1. InFeB2O6 (R-3): DSH (remark: not the ground state) maximum local spin moment 4.434 Bohr magnetons
2. strontium vanadium fluoride SrVF₆ (R3̄m): WC maximum local spin moment 0.938 Bohr magnetons
3. LiLu2RuO6 (P21/c), on the lattice of LiLa2RuO6: DFT-PBEsol maximum local spin moment 1.955 Bohr magnetons
4. thulium silver telluride TmAgTe₂ (P4̄2₁m): DFT-HSE06 maximum local spin moment 1.970 Bohr magnetons
5. AgCuF6 (P312): DFT-PBEsol maximum local spin moment 0.620 Bohr magnetons
6. BaMn2Bi2 (I4/mmm), at 2 GPa: DFT-r2SCAN maximum local spin moment 4.323 Bohr magnetons [experiment: BaMn2Bi2 (ThCr2Si2-type, I4/mmm) at ambient pressure: ordered moment = 3.83 μB (single crystal, for Mn, 4 K, single-crystal neutron diffraction)]
7. gadolinium gallium oxide GdGa₃O₆ (R3): AM05+U+SOC maximum local spin moment 6.823 Bohr magnetons, largest single-atom μ_orb (magnitude) 0.009 Bohr magnetons
8. titanium vanadium bromide TiVBr₆ (P3̄1m), in the unit cell of HfVBr₆: revTPSS maximum local spin moment 2.225 Bohr magnetons
9. gadolinium copper oxide GdCuO₂ (P6₃/mmc), (0001) in-plane biaxial strain of -3%: LDA+U maximum local spin moment 6.852 Bohr magnetons
10. lanthanum iridium oxide La₆IrO₁₂ (R3̄): AM05 maximum local spin moment 1.523 Bohr magnetons
11. rubidium chromium hydride Rb₂CrH₅ (P4/mmm): DFT (LDA) (remark: not the ground state) maximum local spin moment 2.695 Bohr magnetons
12. EuFCl (P4/nmm): mBEEF maximum local spin moment 6.768 Bohr magnetons
13. thallium manganese tin selenide Tl₂MnSnSe₄ (I4̄2m), in the unit cell of Tl₂MnSnTe₄: DFT-HSE06 maximum local spin moment 4.524 Bohr magnetons
14. Gd3ScC (Pm-3m), on the lattice of Gd3ScO: sX-LDA maximum local spin moment 7.219 Bohr magnetons
15. VS2 (R3m), -2.4% uniaxial strain along [1-100]: HSE06+D3(BJ) maximum local spin moment 1.005 Bohr magnetons, strain energy 5.546 meV per atom, stress along the uniaxial loading direction (positive for tension) -4.569 GPa
16. OsAlCl6 (R-3m): MVS (remark: not the ground state) maximum local spin moment 0.830 Bohr magnetons
17. BaFeRuO6 (P312): DFT-HSE06 (remark: doubtful) maximum local spin moment 2.769 Bohr magnetons
18. HfMn2S6 (P-3m1): r2SCAN+SOC maximum local spin moment 3.282 Bohr magnetons, largest single-atom μ_orb (magnitude) 0.001 Bohr magnetons
19. orthorhombic copper germanate (Pmma), (001) in-plane biaxial strain of +0.5%: HSE03 (remark: not the ground state) maximum local spin moment 0.773 Bohr magnetons
20. Fr₂Mn₂BrCl₅ (Amm2), uniaxial strain ∥ [100]: +0.8%: MVS (remark: not the ground state) maximum local spin moment 4.546 Bohr magnetons
21. LaMnSbO₆ (P312): B3PW91 maximum local spin moment 2.887 Bohr magnetons
22. Ru3NbN4 (Pm-3m): vdW-DF-cx (remark: doubtful) maximum local spin moment 0.000 Bohr magnetons
23. sodium iron bismuth oxide NaFe₂BiO₆ (R3): DFT-r2SCAN maximum local spin moment 3.684 Bohr magnetons
24. Ag2MnSnS4 (I-42m): PBEsol+U maximum local spin moment 4.503 Bohr magnetons